Benchmark for KCu2Mg2V3O12 (C2/c)

Volume
- measured: 12.31 Å³/atom (diffraction)
- calculated, DFT-r2SCAN: 12.24 Å³/atom
- calculated, r²SCAN+U: 12.28 Å³/atom